Calculated properties

- hexagonal ScRu3B2 (space group P6/mmm, no. 191), using the LuRu3B2 cell parameters: GAM density of states within about 0.2 eV of the Fermi level 0.672 states/eV per atom
- trigonal In2Bi2Se5 (space group P-3m1, no. 164), -1.5% equibiaxial strain in (0001): r2SCAN+D3(BJ) energy relative to the unstrained cell 2.924 meV/atom, mean in-plane stress, positive in tension -0.994 GPa
- rock-salt zinc oxide: PBEsol volume 9.7 Å³ per atom [experiment: ZnO (P63mc): volume = 11.80 Å³/atom (diffraction)]
- trigonal SrMgZn2Ge2 (space group P-3m1, no. 164), (0001) plane strained biaxially by -2.4%, remaining dimensions unchanged: PBEsol (remark: without LO-TO splitting) highest zone-center phonon frequency 249 cm⁻¹
- monoclinic Tl2PbI2Cl2 (space group Cm, no. 8): PBEsol hole mass (harmonic mean over directions) 0.820 m_e, highest zone-centre vibration of the computed cell 158.5 cm⁻¹, energy of mixing from Tl2PbI4 and Tl2PbCl4 in the C2/m structure 13.13 meV/atom
- HfIr5Al4 (space group P4/mmm): LDA (remark: doubtful: it includes the strain energy of another functional's geometry) formation energy -0.97 eV per atom
- monoclinic MgCdHgMnO4 (space group Cm, no. 8): r2SCAN (remark: not the ground state) density of states within about 0.2 eV of the Fermi level 0.134 states/eV per atom, spin polarisation near the Fermi level 58.26 %, largest spin moment on one atom 3.975 μB
- monoclinic In6N2AsPSb2 (space group Cm, no. 8): PET-OMAD-S (machine-learned potential) formation energy 0.15 eV per atom
- 2H-molybdenum ditelluride, -2% equibiaxial strain in (0001): r2SCAN+rVV10 volume 25.0 Å³ per atom [experiment: unstrained MoTe2 (P63/mmc): volume = 24.96 Å³/atom (diffraction)]
- HfAsP (space group P4/nmm): PET-OMat-S (machine-learned potential) bulk modulus 108 GPa
- Ta2WTi2C5 (space group P3m1): PET-OMat-S (machine-learned potential) (remark: without LO-TO splitting) highest zone-center phonon frequency 695 cm⁻¹
- YGa3Al2N6 (space group P-4m2), on the lattice of ScGa3Al2N6: LAK theoretical smallest direct gap 2.602 eV